Simulation summary

compound	symmetry	case	method	remark	result	measured
MoTi3N2	Imm2	-	SevenNet-l3i5 (machine-learned potential)	-	formation energy from the elements -1.11 eV per atom	-
Hg2Cs	Fd-3m	Sn_Hg center, 25% Sn-doped	PBEsol	doubtful	density of states N(E) averaged over approximately E_F ± 0.4 eV 0.403 states/eV per atom	-
cadmium tin diphosphide chalcopyrite	-	-	r2SCAN+D3(BJ)	-	computed band gap E_g 0.79 eV	band gap = 1.14 eV
Ta2W2Mo	Cm	-	r2SCAN	-	volume 16.6 A^3/atom	-
(0 1 0) PdAg2O2 surface	Immm	9.1 Å thick film	PBE	-	specific surface energy 0.70 J m-2	-
silicon(IV) oxide (SiO2)	P1	Li_i⁰ center, Si-rich case, periodic cell with 24 atoms	LDA	doubtful: it includes the strain energy of another functional's geometry	formation enthalpy 0.83 eV	-
In3Al5P3As2Sb3	Pm	-	LDA	doubtful: it includes the strain energy of another functional's geometry	E_mix (ref. In8P3As2Sb3 and Al8P3As2Sb3, both Pm) 13.22 meV/atom	-
(0 0 1) beta-iron monoboride surface	Pnma	8.0 Å thick film	PBE	-	specific surface energy 2.73 J m-2	-
Al3GaIn2P3As3	Cm	-	PBEsol	-	formation energy from the elements -0.36 eV per atom	-
HfSSe	-	sheet	PBE	-	computed largest gap near E_F 0.840 eV; computed energy gap between occupied and unoccupied states 0.840 eV	-
SiC7	P-42m	neutral Si vacancy, under +0.8% of biaxial strain in the (001) plane, 32-atom cell	vdW-DF-cx	-	net magnetic moment of the simulation cell (spin only) 2 μ_B; largest local magnetic moment (spin contribution) 0.260 μ_B	-
(0 0 1) scheelite lanthanum orthoniobate surface	-	14.7 Å thick film	LDA	-	computed band gap E_g 3.82 eV	LaNbO4 (C2/c): optical gap = 4.35 eV (from a fit that allows for excitons, at an unstated temperature, by diffuse reflectance, on a powder)